Simulation summary

At the r2SCAN+D3(BJ) level, O₈PtSSe in Cm, monoclinic (+1.6% (010) biaxial strain) shows a mean atomic volume of 13.7 Å3/atom. According to optB88-vdW, chalcopyrite CdGeP₂ (uniaxial strain ε = -1.5% along [001]) has a mean atomic volume of 23.4 Å3/atom. In experiments on unstrained CdGeP2 (I-42d), the volume is 22.15 Å³/atom (diffraction).